SrCaTi2O6 (Cmmm), +1% biaxial strain in the (001) plane / RPBE+U / cell volume per atom 12.4 Å³/atom
Al7P3As2Sb2 (No. 160) / revTPSS / directionally averaged hole effective mass (harmonic mean) 0.280 m_0
body-centered cubic Ba / PET-OMAD-S (machine-learned potential) / cell volume per atom 58.3 Å³/atom; vs experiment: volume 62.50 Å³/atom (5 K, diffraction)
KLaZr2O6 (P4/mmm), at 5 GPa / PBE / calculated bandgap 3.15 eV